Computed values

Calculations on NbRe3 (space group P2/m) with DFT (PBEsol) yield a volume of 15.2 Å3/atom.
Calculations on FeB-type hafnium monosilicide (space group Pnma) (under biaxial strain of -1.2% in the (100) plane) with PET-OMat-S (machine-learned potential) yield a volume of 16.9 Å3/atom. Experiment gives unstrained HfSi (Pnma) a volume of 16.97 Å³/atom (diffraction).
With r2SCAN+rVV10, we obtain for monoclinic ReWSe4 (space group P21/m) (at 6 GPa) a volume of 19.1 Å3/atom.
Calculations on trigonal CSi7 (space group P3m1) with GFN1-xTB (tight binding) yield a volume of 19.3 Å3/atom.
Calculations on beta-Si3N4 (space group P63/m) (+0.8% uniaxial strain along [0001]) with SevenNet-l3i5 (machine-learned potential) yield a volume of 10.7 Å3/atom. Experimentally, unstrained Si3N4 (P63/m) has a volume of 10.39 Å³/atom (200 K, diffraction).
With DFT (PBEsol), we obtain for monoclinic LiSbS2 (space group C2/c) a volume of 19.7 Å3/atom.
With DFT (LDA), we obtain for trigonal TiAsCl (space group P3m1) a volume of 19.5 Å3/atom.
With DFT (PBE), we obtain for orthorhombic NiCo2Mn (space group Pmma) (ε_[010] = +2%, uniaxial) a volume of 11.1 Å3/atom.
With DFT (PBEsol), we obtain for monoclinic ordered Ge0.5Si0.5O2 (space group C2) (at 9 GPa) a volume of 12.3 Å3/atom.
With DFT (PBEsol), we obtain for rutile tin(IV) oxide (space group P42/mnm) a volume of 12.2 Å3/atom. In the lab, it shows a volume of 11.97 Å³/atom (diffraction).
With PBE+D3, we obtain for tetragonal ordered Sn0.5Si0.5C (space group P-4m2) (under biaxial strain of -3% in the (110) plane) (remark: doubtful) a volume of 12.5 Å3/atom.
With r2SCAN+rVV10, we obtain for hexagonal Mo2WNbSe8 (space group P-6m2) (ε_[1-100] = +0.75%, uniaxial) a volume of 21.2 Å3/atom.
With MACE-MPA-0+D3(BJ) (machine-learned potential), we obtain for orthorhombic ordered SrZr0.5Hf0.5O3 (space group Amm2) a volume of 14.3 Å3/atom.
Calculations on rhombohedral WSSe (space group R3m) with SevenNet-l3i5+D3(BJ) (machine-learned potential) yield a volume of 18.2 Å3/atom.
With DFT (PBEsol), we obtain for monoclinic VNb3C2N2 (space group Cm) (ε_[001] = +2%, uniaxial) a volume of 10.5 Å3/atom.
Calculations on tetragonal ordered Zr0.5Ti0.5N (space group P4/mmm) (ε_[001] = -0.5%, uniaxial) with MACE-MPA-0 (machine-learned potential) yield a volume of 11.1 Å3/atom.
With DFT (r2SCAN), we obtain for orthorhombic GeScBiTe4 (space group F222) a volume of 31.8 Å3/atom.
With DFT (PBEsol), we obtain for rock-salt stannous telluride a volume of 31.1 Å3/atom. Experiment gives SnTe (Fm-3m) a volume of 31.45 Å³/atom (diffraction).
With optB88-vdW, we obtain for trigonal VTaN2 (space group P3m1) a volume of 11.5 Å3/atom.
Calculations on Cs2Pb2Cl3Br3 (space group Pmm2) with DFT (PBEsol) yield a volume of 38.1 Å3/atom.
With DFT (PBEsol), we obtain for hexagonal Ni7Si4 (space group P-6m2) (under biaxial strain of +1.5% in the (0001) plane) a volume of 11.4 Å3/atom.
With SevenNet-l3i5 (machine-learned potential), we obtain for rhombohedral ordered ZnSn0.5Ge0.5O3 (space group R3) (under biaxial strain of -4.5% in the (0001) plane) a volume of 10.3 Å3/atom.
Calculations on CuIn2Se3Br (space group P1) (+1% uniaxial strain along [100]) with DFT (PBE) yield a volume of 29.6 Å3/atom.
With DFT (PBEsol), we obtain for hexagonal scandium oxysulphide (space group P63/mmc) a volume of 13.3 Å3/atom. In experiments on Sc2O2S (P63/mmc), the volume is 13.43 Å³/atom (diffraction).
With DFT (PBE), we obtain for Na2Li2TeSe3 (space group P3m1) (at 0.5 GPa) a volume of 24.0 Å3/atom.
Calculations on PdNiAu2Sn4 (space group P-3m1) with DFT (PBEsol) yield a volume of 20.0 Å3/atom.
With SevenNet-0 (machine-learned potential), we obtain for 4H-carborundum (under biaxial strain of -0.8% in the (0001) plane) a volume of 10.4 Å3/atom. In the lab, unstrained SiC (R3m) shows a volume of 10.35 Å³/atom (diffraction).
With DFT (r2SCAN), we obtain for rhombohedral ordered In0.5Ga0.5AlO3 (space group R3) (R3 configuration, 75% heteroatomic pairs) a volume of 9.8 Å3/atom.
Calculations on hexagonal phosphorus(III) iodide (space group P63) with DFT (LDA) yield a volume of 32.3 Å3/atom.
With DFT (PBEsol), we obtain for W5Mo3 (space group R32) a volume of 15.8 Å3/atom.
Calculations on orthorhombic HgSrPBr (space group Pmm2) (ε_[001] = +1%, uniaxial) with DFT (PBE) yield a volume of 32.2 Å3/atom.
Calculations on orthorhombic MoCr2O9 (space group Cmmm) with DFT (PBEsol) yield a volume of 13.3 Å3/atom.